First-principles data

At the MS2 level, Pb2MgZnS4 in Pm, monoclinic (lattice fixed to that of Pb2MgZnSe4) (remark: doubtful: a control may not isolate what it is meant to, or may not be quite as described) shows a computed minimum vertical band gap of 2.224 eV.
At the r2SCAN level, In4GaAlAs6 in Cm, monoclinic shows a computed minimum vertical band gap of 0.455 eV.
According to HSE06, chalcopyrite CuAlTe2 has a computed minimum vertical band gap of 2.200 eV and a directionally averaged hole effective mass (harmonic mean) of 0.337 mₑ. In the lab, CuAlTe2 (I-42d) shows a band gap of 2.06 eV.
At the vdW-DF2 level, C15H15N3O2 in P-1 (at 2 GPa) shows a computed minimum vertical band gap of 1.367 eV.
According to PBEsol, Mg6Te5Se in C2/m, monoclinic has a computed minimum vertical band gap of 0.508 eV.
According to PBEsol, CsBiS2 in R3m, rhombohedral has a computed minimum vertical band gap of 1.474 eV. In the lab, CsBiS2 (β, CsSbS2 type, P21/c) shows a band gap of 1.43 eV.
At the HSE06+D3(BJ) level, C6H6 in Pbca, orthorhombic (+0.75% biaxial strain parallel to (010)) shows a computed minimum vertical band gap of 5.519 eV, a directionally averaged hole effective mass (harmonic mean) of 2.360 mₑ, a strain energy per atom of 0.045 meV atom⁻¹ and a ⟨σ_∥⟩ (tension positive) of 0.045 GPa. Measurements on unstrained C6H6 (Pbca) find a band gap of 7.6 eV (lower end of the quoted range of measured gaps).
According to SCC-DFTB+LJ (tight binding), C31H19N3 in Cc (at 4.5 GPa) has a computed minimum vertical band gap of 2.666 eV.
At the evGW0@r2SCAN level, In2Al4As5P in P3m1 (on the lattice of Ga2Al4As5P) shows a computed minimum vertical band gap of 2.147 eV.
According to r2SCAN+D4, Cd2Al2Se3Te2 in P-3m1, trigonal has a computed minimum vertical band gap of 1.459 eV.
According to HSE06, Ga4GeO4 in Cmc21 (on the lattice of Al4GeO4) has a computed minimum vertical band gap of 3.344 eV.
According to AK13, Zn3Al2S5Se in R3 has a computed minimum vertical band gap of 3.708 eV.
At the r2SCANh level, Hg5ZnSTe5 in P3m1 (on the lattice of Cd5ZnSTe5) (remark: doubtful: the run may have ended in a false, metastable or unconverged electronic or spin state) shows a computed minimum vertical band gap of 0.218 eV.
According to PBEsol, In3AlGaPAs4 in C2, monoclinic (-4.5% biaxial strain parallel to (100), zero out-of-plane strain) has a computed minimum vertical band gap of 0.694 eV.
At the AM05 level, Sn5SiN8 in R-3m (on the lattice of Sn5GeN8) shows a computed minimum vertical band gap of 0.246 eV.
According to HSE06, PbZnSTe in I-4m2 has a computed minimum vertical band gap of 1.301 eV and a directionally averaged hole effective mass (harmonic mean) of 0.287 mₑ.
According to DSH, C20H12I2N4O4 in Cc has a computed minimum vertical band gap of 3.243 eV.
According to rSCAN, Rb4HfTe4 in I-42m has a computed minimum vertical band gap of 2.496 eV.
According to LDA, F in R-3m, rhombohedral has a computed minimum vertical band gap of 2.730 eV.
At the GW (G₀W₀@r2SCAN) level, Cu4ZrSnS6 in Cm, monoclinic shows a computed minimum vertical band gap of 0.481 eV.
At the HSE06 level, ZnSb2O6 in C2, monoclinic (lattice fixed to that of ZnV2O6) (remark: doubtful: the cells may differ in a second way, such as a distortion that only some of them made, so their differences needn't come from the stated change) shows a computed minimum vertical band gap of 2.668 eV and an optical transition energy (median) of 8.481 eV. When unstrained ZnSb2O6 (P42/mnm) is measured, the band gap is 3.31 eV (single crystal, 295 K, UV-vis absorption edge).
At the WC level, PbAgTeF in P4/nmm, tetragonal shows a computed minimum vertical band gap of 1.416 eV.
At the HSE06 level, AlTaO4 in P21/c shows a computed minimum vertical band gap of 5.383 eV.
According to HSE06, CsLaSTe in R3m, rhombohedral has a computed minimum vertical band gap of 2.838 eV.